LDA gives Ge₂Sn₃C₃ (Pm) a DOS within ~0.2 eV of EF of 0.051 states/eV per atom. PBEsol predicts that chalcopyrite silver selenogallate (I-42d) has a volume per atom of 24.3 Å³/atom. When it is measured, the volume is 24.26 Å³/atom (diffraction). PBEsol predicts that ErLi₂Au₃ (P4/mmm) (remark: not the ground state) has a max. atomic spin moment ms of 2.424 μB. PBEsol gives Ag2ZnGa2S5 (Cm) a CBM effective mass of 0.13 m_e. r2SCAN predicts that NbPt3 (P21/m) (-2.4% biaxial strain in the (010) plane) has a DOS within ~0.4 eV of EF of 0.465 states/eV per atom, an E_strained − E_unstrained of 28.37 meV/atom and an average in-plane stress (tensile positive) of -11.99 GPa. PET-MAD-S 1.6 (machine-learned potential) gives MgMoIr₂ (P4/mmm) an arithmetic mean of the Voigt and Reuss shear moduli of 86.01 GPa, a polycrystalline Young's modulus (Hill) of 218.6 GPa, an elastic constant C11 of 282.1 GPa, an elastic constant C12 of 75.80 GPa, an elastic constant C13 of 136.0 GPa and an elastic constant C33 of 180.6 GPa. PBE0-1/3+SOC gives Rb₂I₃BrF₂ (Pmm2) (remark: doubtful: it includes the strain energy of another functional's geometry) an energy relative to the ordered I4mm structure of -6.646 meV/atom. r2SCAN predicts that Ba₅LiZn₄ (P4/mmm) has a bulk modulus B0 of 18 GPa. SOGGA11 predicts that La₂FeHgO₆ (R3) (R3-type order, 43% pairs of dissimilar atoms) (remark: doubtful) has a net magnetization of 0.20 Bohr magnetons per atom. HSE06+BSE predicts that zinc metasilicate ilmenite has a real part of the complex refractive index at 589 nm with excitonic effects of 1.917. In experiments on ZnSiO3 (amorphous), the refractive index is 1.65 (at 589 nm). r2SCAN gives Na₂SrSnSe₄ (I-42m) a CBM effective mass of 0.28 m_e. PBEsol predicts that C₄H₁₀Cl₂N₆O₄Zn (P2₁/c) (pressurized to 8 GPa) has a min. optical phonon freq. at Γ (imag. as negative) of 61.33 1/cm, a direction-averaged optical dielectric constant of 3.328 and a n∞ (orientational average) of 1.824.